Compound & Symmetry & System & Method & Remark & Result & measured \\
\hline
monoclinic YSc$_{2}$Hf$_{3}$N$_{6}$ & C2/m & +1% biaxial strain in the (010) plane & r²SCAN & - & a-axis length 5.643 Å; unit cell dimension b 9.628 Å; c-axis length 5.674 Å; ρ 9.114 g/cc; average distance from each atom to its closest neighbor 2.243 Å; minimum first-shell distance around N 2.204 Å & - \\
trigonal In$_{3}$NP$_{2}$ & P3m1 & -1.6% biaxial strain in the (0001) plane & r²SCAN & - & a-axis length 3.901 Å; c-axis length 9.868 Å; ρ 5.367 g/cc; average distance from each atom to its closest neighbor 2.348 Å; minimum first-shell distance around In 2.172 Å; longest In–neighbour distance in the first coordination sphere 2.543 Å & - \\
2H-BaNiO3 & P63/mmc & +2% biaxial strain in the (0001) plane & GGA-PBEsol & doubtful: two programs disagree under PBEsol & strain energy per atom 6.204 meV atom⁻¹ & - \\
cubic RhAg$_{7}$ & Fm$\bar{3}$m & - & HSE & - & bulk elastic modulus 104 GPa & - \\
cubic Ce$_{3}$GeN & Pm$\bar{3}$m & - & GGA-PBEsol & - & DOS within ~0.2 eV of E$_{F}$ 1.852 states/eV per atom; spin polarization P close to the Fermi level 15.94 %; maximum local spin moment 0.471 μB & - \\
orthorhombic VMoB & Cmcm & on the lattice of TaMoB & BEEF-vdW & - & DOS within ~0.2 eV of E$_{F}$ 0.507 states/eV per atom & - \\
orthorhombic Sn$_{3}$GeO$_{8}$ & Pmmm & -1% biaxial strain in the (010) plane & LDA & - & m$_{h}$* (harmonic average over directions) 1.579 mₑ & - \\
cubic Ba$_{2}$CoPO$_{6}$ & Fm$\bar{3}$m & no spin & GGA-PBEsol & - & V/N 11.2 Å³/atom & - \\
triclinic C$_{10}$H$_{34}$N$_{4}$Li$_{2}$O$_{22}$P$_{4}$ & P$\bar{1}$ & - & r²SCAN+D3(BJ) & doubtful & a-axis length 6.287 Å & - \\
Ba2PtNiSe6 & Fm-3m & - & HSE & - & DOS within ~0.2 eV of E$_{F}$ 0.459 states/eV per atom & - \\
cubic PtCuGaMg & F$\bar{4}$3m & - & HSE & - & bulk elastic modulus 127 GPa & - \\
wurtzite CdTe & - & -0.8% biaxial strain in the (10-10) plane & GGA-PBEsol & - & m$_{h}$* (harmonic average over directions) 0.176 mₑ; strain energy per atom 0.962 meV atom⁻¹; direction-averaged in-plane stress σ$_{ip}$ (positive for tension) -0.507 GPa & unstrained CdTe (F-43m): hole mass 0.72 mₑ (of the heavy hole) \\